Simulation summary

AM05 predicts that a (110)-oriented Pb3SeTe2 surface (I4/mmm, #139) (thickness t = 6.3 Å) has an electron affinity of 3.34 eV. PBE+D3 predicts that a (11-20)-oriented ordered CuIn0.5Al0.5O2 surface (P-3m1, #164) (thickness t = 6.1 Å) has an electron affinity of 4.22 eV. PBE+D3(BJ) predicts that an isolated sheet of Sb2SeTe2 (R3m, #160) (3-layer) (remark: doubtful) has an electron affinity of 5.11 eV. DFT (PBEsol) predicts that a neutral Te vacancy (site 5 of 5) in a sheet of Bi3SbSeTe5 (20-atom cell) (remark: doubtful) has an electron affinity of 4.53 eV. HSE06@PBE gives a (11-20)-oriented CaFCl surface (P6_3/mmc, #194) (thickness t = 9.8 Å) an electron affinity of 1.21 eV. DFT (PBEsol) gives a film, in (100) orientation, of ZrO2 (approximately 9 Å thick, with Ti on the outermost Zr sites) an electron affinity of 4.30 eV. When MoTe2 (P63/mmc) is measured, the electron affinity is 4.14 eV (film, 5.6 nm, UPS valence edge combined with the Tauc gap). HSE03 predicts that a sheet of 2H-MoTe2 (P63/mmc) (2 layers) has an electron affinity of 3.74 eV. In the lab, Li3Sb (hexagonal, P63/mmc) shows an electron affinity of 2.9 eV (n-type photocathode). HSE06@PBE predicts that a (110)-oriented cubic Li3Sb surface (thickness t = 9.2 Å) has an electron affinity of 2.63 eV. PBEsol+D3(BJ) predicts that a (11-20)-oriented InBPAs surface (P3m1, #156) (thickness t = 7.4 Å) has an electron affinity of 4.18 eV. DFT (PBEsol) gives a Se dopant on a Cl site in a sheet of AlCl3 (16.7% Se-doped, at an in-plane biaxial strain of +1%) (remark: doubtful) an electron affinity of 6.27 eV. PBE+U gives a (110)-oriented Cu4OS surface (P-43m, #215) (thickness t = 9.6 Å) an electron affinity of 5.21 eV. HSE06@PBE gives an isolated sheet of ordered W0.5Mo0.5S2 (Cm, #8) (layer number N = 1) an electron affinity of 3.63 eV. HSE03 gives a (110)-oriented ordered Mg0.5Zn0.5O surface (P4/mmm, #123) (thickness t = 4.2 Å) an electron affinity of 2.87 eV. HSE06@PBE predicts that a sheet of Ge2SeTe (Pmc21) (3 layers) (remark: doubtful: the cells may differ in a second way, such as a distortion that only some of them made, so their differences needn't come from the stated change) has an electron affinity of 3.45 eV. r²SCAN+rVV10 predicts that an isolated sheet of GeP (C2/m, #12) (2-layer) has an electron affinity of 4.20 eV. Experiment gives SnSe (orthorhombic (GeS-type, Pnma)) an electron affinity of 4.03 eV ((100) face, photoemission plus optical absorption). DFT (LDA) predicts that a (110)-oriented rock-salt SnSe surface (thickness t = 12.6 Å) has an electron affinity of 4.31 eV.